{"formula": "Ge4Si3C", "sg": "No. 6", "xc": "DFT (PBEsol)", "remark": "without LO-TO splitting", "highest phonon wavenumber at q = 0 (without LO–TO splitting) [cm-1]": 600}
{"formula": "RuN2", "sg": "Pnnm", "xc": "DFT (r2SCAN)", "density of states N(E) averaged over approximately EF ± 0.2 eV [states/eV per atom]": 0.366}
{"formula": "orthorhombic SiS2", "sg": "No. 72", "case": "+3% uniaxial strain parallel to [100]", "xc": "PBEsol+D3(BJ)", "remark": "doubtful: it relaxed to a cell whose proportions differ from the given one's by over 8%", "lowest zone-centre optic mode frequency (negative when imaginary) [cm-1]": 86.52}
{"formula": "NbS", "sg": "No. 109", "xc": "PET-MAD-S 1.6 (machine-learned potential)", "remark": "without LO-TO splitting", "highest phonon wavenumber at q = 0 (without LO–TO splitting) [cm-1]": 365}
{"formula": "AlRhF6", "sg": "R-3", "case": "+3% uniaxial strain along [1-100], other dimensions held", "xc": "DFT (r2SCAN)", "low-frequency dielectric constant": 5.0}
{"formula": "CsTlSnF6", "sg": "No. 149", "xc": "DFT (PBEsol)", "elastic stiffness c44 [GPa]": 6.53, "Poisson's ratio (Voigt–Reuss–Hill average)": 0.351, "polycrystalline longitudinal sound velocity [km/s]": 2.234, "speed of sound (shear waves, polycrystal) [km/s]": 1.069, "θD from the mean sound velocity [K]": 125.1}
{"formula": "WMnMoAl", "sg": "F-43m", "xc": "DFT (PBEsol)", "lowest zone-centre optic mode frequency (negative when imaginary) [cm-1]": 169.7}
{"formula": "NbRh2Al3", "sg": "No. 123", "case": "biaxially strained by +1% in the (001) plane", "xc": "OFR2", "atomic volume [Å³ per atom]": 14.3}
{"formula": "Hf4RhCd", "sg": "No. 123", "xc": "DFT (PBEsol)", "in-plane ρλ product [10⁻¹⁶ Ω m²]": 11.99, "ρ0 × λ (∥ c) [10⁻¹⁶ Ω m²]": 33.07, "Poisson's ratio (Voigt–Reuss–Hill average)": 0.323, "polycrystalline longitudinal sound velocity [km/s]": 3.890, "speed of sound (shear waves, polycrystal) [km/s]": 1.989, "θD from the mean sound velocity [K]": 245.8}
{"formula": "PtAl5", "sg": "P-3m1", "xc": "DFT (LDA)", "atomic volume [Å³ per atom]": 15.4}
{"formula": "RbNaMg2As2", "sg": "No. 99", "xc": "PBEsol+D3(BJ)", "atomic volume [Å³ per atom]": 24.8}
{"formula": "Sc2OSeF2", "sg": "R-3m", "xc": "DFT (PBEsol)", "computed direct gap Eg,dir [eV]": 1.905}
{"formula": "B4NAs2Bi", "sg": "No. 82", "xc": "DFT (PBEsol)", "remark": "without LO-TO splitting", "highest phonon wavenumber at q = 0 (without LO–TO splitting) [cm-1]": 798}
{"formula": "Ba2CdO3", "sg": "No. 164", "xc": "WC", "hole effective mass mh* harmonically averaged over directions [m0]": 0.936}
{"formula": "InGa2P2Sb", "sg": "No. 44", "case": "-2.25% [010] uniaxial strain, lateral dimensions fixed", "xc": "DFT (PBEsol)", "remark": "without LO-TO splitting", "highest phonon wavenumber at q = 0 (without LO–TO splitting) [cm-1]": 338}
{"formula": "MgLaAuGa", "sg": "No. 216", "xc": "DFT (r2SCAN)", "remark": "without LO-TO splitting", "highest phonon wavenumber at q = 0 (without LO–TO splitting) [cm-1]": 180}
{"formula": "CsNdS2", "sg": "No. 166", "xc": "r2SCAN0", "largest on-site spin moment [Bohr magnetons]": 2.994}
{"formula": "α-Ge3N4", "case": "biaxially strained by +3.6% in the (11-20) plane", "xc": "DFT (r2SCAN)", "lattice parameter along the a axis [Å]": 8.389, "c [Å]": 6.154, "crystallographic density Dx [g/cc]": 5.007, "avg. NN distance rNN [Å]": 1.852, "shortest bond length from N to its first coordination sphere [Å]": 1.839, "distance from nitrogen to the furthest atom in its first coordination sphere [Å]": 1.888, "experiment": "unstrained Ge3N4 (α, P31c): a = 8.202, c = 5.941 Å, density 5.25 g/cm³"}
{"formula": "Fe3Si", "sg": "No. 139", "xc": "DFT (r2SCAN)", "remark": "doubtful", "atomic volume [Å³ per atom]": 11.1, "experiment": "Fe3Si (Fm-3m): volume 11.24 Å³/atom (diffraction)"}
{"formula": "LiKMoO4", "sg": "I-4", "xc": "hybrid DFT (HSE06)", "computed energy gap [eV]": 6.13}
{"formula": "Ti2TaS5Se", "sg": "No. 156", "xc": "rVV10", "computed energy gap [eV]": 0.00}
{"formula": "HfPd2Si", "sg": "No. 194", "case": "constrained to the HfPd2Al lattice", "xc": "DFT (r2SCAN)", "room-temperature resistivity [μΩ cm]": 45.1}
{"formula": "Hf2TiGeO8", "sg": "No. 65", "xc": "DFT (r2SCAN)", "computed energy gap [eV]": 2.16}
{"formula": "Cs3WO3F3", "sg": "R3", "xc": "PET-OMat-S (machine-learned potential)", "elastic stiffness c44 [GPa]": 12.29, "maximum phonon frequency at Γ (simulation cell) [cm-1]": 847.8, "Poisson's ratio (Voigt–Reuss–Hill average)": 0.340, "polycrystalline longitudinal sound velocity [km/s]": 2.842, "speed of sound (shear waves, polycrystal) [km/s]": 1.399, "θD from the mean sound velocity [K]": 165.0}